Calculated properties

TaNbC2 in P3m1 by PET-OMAD-S (machine-learned potential) => G_Hill 144.3 GPa, polycrystalline Young's modulus (Hill) 371.0 GPa, elastic constant C11 473.5 GPa, elastic constant C12 175.8 GPa, elastic constant C13 217.9 GPa, elastic constant C33 424.1 GPa
B1 MgTe, +1% uniaxial strain along [111] by PBEsol+D3(BJ) => theoretical electronic band gap 0.39 eV [lab value: unstrained MgTe (F-43m): band gap = 3.6 eV]
V3CdN in Pm-3m by SevenNet-0 (machine-learned potential) => bulk elastic modulus 211 GPa
BiSbTe3, two-dimensional structure by r²SCAN+rVV10 => valence band maximum below the vacuum level 5.23 eV
BaFCl in F-43m by LDA => lowest Γ-point phonon frequency excluding acoustic modes (imaginary reported as negative) 102.1 cm-1
Ge7Si in P3m1, +3% biaxial strain in the (0001) plane by GFN1-xTB (tight binding) => energy relative to the unstrained structure 18.02 meV/atom, average in-plane stress (tensile positive) 3.773 GPa
BaC2 in P6/mmm by PW91 => N(E) within ~0.2 eV of E_F 0.269 states/eV per atom, Fermi-surface average of v_F 7.796 10⁵ m/s
Ta5Co11 in P4mm by PBEsol => net magnetic moment μ 0.21 μ_B/atom